[DFT-r2SCAN] Lu₂O₆U in P2/c: compression modulus = 163 GPa
[RPBE against the same mixture relaxed again] Hf₄N₄Ta in I4/m, compare: mixture: E_RPBE(compound) − E_RPBE(competing-phase mixture) = 56 meV/atom
[DFT-r2SCAN] O₁₂Ti₃Y₄(0001) surface in R-3: cation-site H₂O adsorption energy = -0.96 eV, cation-site CO adsorption energy = -0.39 eV, CO adsorption energy minus H₂O adsorption energy on a metal/metalloid cation = 0.57 eV
[DFT-r2SCAN] Ga₂Sc₃Zn(11-20) surface in P-3m1: surface energy = 1.35 J/m^2
[r2SCAN+rVV10] F₁₄Nb₂Se(1 2 0) surface in P2₁/c: surface energy = 0.15 J/m^2
[DFT-r2SCAN] AlC₂Cr₂Ti(10-14) surface in P6₃/mmc: surface energy = 2.48 J/m^2
[r2SCANh] Mo₇O₄₈PoSc₁₆ in Fmmm: volume = 11.7 Å3/atom
[DFT-HSE06] Cu₂MgSnTe₄ in I-42m: Nv*K* for holes (HSE06) = 1.7, HSE06 hole effective mass along the lightest direction = 0.45 m_0, largest eigenvalue of the HSE06 hole effective mass tensor = 0.49 m_0, min[E_VB1(k) − E_VB2(k)] for the top two valence bands near the VBM (HSE06) = 0.01 eV, assured HSE06 complexity factor for holes = 1.7, assured valence-band density of states effective mass at the HSE06 level = 0.67 m_0
[RPBE] Cu₉Si₂Sr(2 1 0) surface in I4₁/amd: DFT (RPBE) adsorption energy for H* = -0.41 eV
[r2SCAN+rVV10] eta-Hf₃N₂ in R-3m: net spin moment = 0.00 Bohr magnetons per atom
[a hybrid's calculation of manganese's light (HSE06 ΔSCF on r2SCAN+U's structure, scaled to measurement)] BeCdSe₂ in I-42d: Mn²⁺ emission energy = 2.076 eV
[DFT-r2SCAN] Ag3Sn4Se8 in C2/m: compression modulus = 55 GPa
[r2SCANh] PbGa24Si7C8N24 in Cm: computed band gap Eg = 3.44 eV
[r2SCAN+rVV10] GeHfTe₃(0 0 1) surface in Pnma: ionisation energy = 4.78 eV
[DFT-r2SCAN] L21 CrGeRu₂(1 1 1) surface (remark: may be polar): surface energy = 2.88 J/m^2
[r2SCAN+rVV10] Pb2GeTe2Se2 in P21/m: volume = 29.8 Å3/atom
[DFT-r2SCAN] Nb₂ScSi₂(2 1 1) surface in P4/mbm: workfunction = 3.78 eV
[r2SCAN+U+rVV10] Ge₂MnO₆Sr in C2/c: shear modulus μ = 49 GPa, tensile modulus = 128 GPa
[DFT-r2SCAN] BCoNY in P4/nmm, neutral missing nitrogen atom: vacancy-induced Δμ_tot = 0.00 μB
[the study of adsorption in HSE06 (starting from r2SCAN's structures)] O₁₂Ru₂Y₅(1 1 -2) surface in C2/m: ΔE_ads(OH) at the HSE06 level = 0.78 eV
[DFT-PBEsol] Chevrel-phase Mo₃Te₄: density ρ = 7.66 g/cm^3, ΔE vs. competing phases = -9 meV/atom, total DOS at the Fermi energy = 0.50 per eV per atom
[DFT-r2SCAN] Sb₃SiZr₂ in P-4m2: compression modulus = 101 GPa
[DFT-r2SCAN] Nb6C5 in Pmmm: volume = 12.1 Å3/atom [measured: Nb6C5 (C2/m): volume = 12.00 Å³/atom (diffraction)]
[the study of a defect (r2SCAN, along one configuration coordinate)] Ag2CdSiTeS3 in Cm, Ni on Si's site: defect emission linewidth (FWHM) at T = 300 K = 0.18 eV
[DFT-r2SCAN] O₃₂ReSe₇Te₈ in P1: volume = 15.8 Å3/atom
[DFT-r2SCAN] HoPd2In7 in I4/mmm (remark: 4f levels left out): computed band gap Eg = 0.00 eV
[DFT-r2SCAN] BiCu₃Se₄ in I-42m: volume = 23.3 Å3/atom
[G0W0 from r2SCAN] Li₆Nb₂O₇ in C2/c, start: r²SCAN: minimum direct G0W0 band gap (r2SCAN starting point) = 1.79 eV, minimum direct gap minus fundamental gap from G0W0 on top of r2SCAN = 0.38 eV
[DFT-HSE06] BiCaO₅Ta in Pbca: net spin moment = 0.00 Bohr magnetons per atom
[r2SCAN+rVV10] Au₂CdS₃SeSn in Cm: ΔEf = -0.27 eV/atom
[band alignment in G0W0 (on r2SCAN's bands)] Ba₂FInO₃(0 0 1) surface in P4/nmm: quasiparticle ionisation energy (IE) from G_0W_0 = 4.70 eV, electron affinity χ of the lowest-energy surface from G_0W_0 = 0.38 eV
[band alignment in G0W0 (on r2SCAN's bands)] Bi₂F₄O(1 0 0) surface in C2/c (remark: about 0.9 eV less on a face of like energy): quasiparticle ionisation energy (IE) from G_0W_0 = 9.12 eV, electron affinity χ of the lowest-energy surface from G_0W_0 = 2.65 eV